First-principles data

crystal, symmetry, case, experiment, functional, remark, result
β-brass (ZnCu), "Pm-3m, #221", -, volume = 12.77 Å³/atom (diffraction), PBE, -, V/N 13 Å^3/atom
tetragonal NiPdGeSi, "P4mm, #99", -, -, rSCAN, doubtful: it includes the strain energy of another functional's geometry, enthalpy of formation -0.3 eV atom⁻¹
rhombohedral Co3FeS8, "R-3, #148", (0001) plane strained biaxially by +1%, -, LDA, -, magnetic moment 0.2 μ_B/atom
tetragonal GaInS2, "P4/mmm, #123", -, -, PW91, -, lowest zone-center optical phonon frequency (negative if imaginary) 54.12 1/cm
rhombohedral Al2AgNi, "R3m, #160", (0001) plane strained biaxially by -1.5%, -, MACE-MPA-0 (machine-learned potential), -, V/N 15 Å^3/atom
hexagonal Fe5Y, "P6/mmm, #191", (0001) plane strained biaxially by -3%, -, SevenNet-0 (machine-learned potential), -, energy relative to the unstrained structure 13.62 meV atom⁻¹; mean biaxial stress (tension positive) -5.410 GPa
cubic rubidium lead iodide, -, -, -, PBE, -, computed bandgap energy 1.2 eV
hexagonal tungsten mononitride, "P63/mmc, #194", -, "WN (P-6m2): bulk modulus = 342 GPa (powder, hydrostatic volume compression)", SevenNet-0 (machine-learned potential), -, compression modulus 403 GPa
monoclinic RhCoLi2O4, "C2/m, #12", (100) plane strained biaxially by -1.5%, -, PBE, -, longest Li–neighbour distance in the first coordination sphere 2.244 Å; strain perpendicular to the (100) plane 1.068 %
monoclinic zirconium tetrachloride, "P2/c, #13", -, -, GLLB-SC, -, CBM effective mass 2.79 m_0
Ge3Si3N8, Pm, "-3% biaxial strain in the (001) plane, other dimensions held", -, PBEsol, doubtful, orientationally averaged effective hole mass (harmonic average) 1.472 m_0
Mg2CdZn3Te6, P3m1, -, -, MACE-MPA-0 (machine-learned potential), -, V/N 33 Å^3/atom
AuTe2Cl, Cmcm, at 2 GPa, -, r2SCAN, doubtful, electronic density of states near the Fermi level (within about 0.2 eV) 0.068 states/eV per atom
cubic PbHfO3, Pm-3m, -, PbHfO3 (Pbam): volume = 14.12 Å³/atom (diffraction), AM05, -, V/N 14 Å^3/atom
trigonal ZnPb2Se3, "P3m1, #156", -, -, WC, -, computed bandgap energy 0.6 eV
orthorhombic NiPdPtFe, "Pmmm, #47", -, -, PBE, -, longest Pd–neighbour distance in the first coordination sphere 2.726 Å
Al3PAsSb, Cm, "+4.5% biaxial strain in the (001) plane, other dimensions held", -, PBE0, -, computed bandgap energy 2.4 eV
BaLaInO4, I4mm, -, -, PBE, -, orientationally averaged effective hole mass (harmonic average) 0.953 m_0
orthorhombic ZrHf3N4, "Cmmm, #65", -, -, MACE-MPA-0 (machine-learned potential), -, lowest zone-center optical phonon frequency (negative if imaginary) 82.20 1/cm
tetragonal BST50, "P4/mmm, #123", -, -, CHGNet 0.3.0 (machine-learned potential), -, V/N 13 Å^3/atom
trigonal zinc silicon nitride, "P3m1, #156", under uniaxial strain of +1% in the [0001] direction, -, LDA, -, V/N 10 Å^3/atom
tetragonal HgTi2O2, "P4mm, #99", -, -, LDA, doubtful: it relaxed to a cell whose proportions differ from the given one's by over 8%, enthalpy of formation -1.9 eV atom⁻¹
rhombohedral Cu4PtCo, "R-3m, #166", -, -, MACE-MPA-0 (machine-learned potential), without LO-TO splitting, highest-frequency Γ mode without LO–TO splitting 238 1/cm
monoclinic AlGa2In2P5, "Cm, #8", (010) plane strained biaxially by -2%, -, PBEsol, -, longest P–neighbour distance in the first coordination sphere 2.516 Å; strain perpendicular to the (010) plane 1.399 %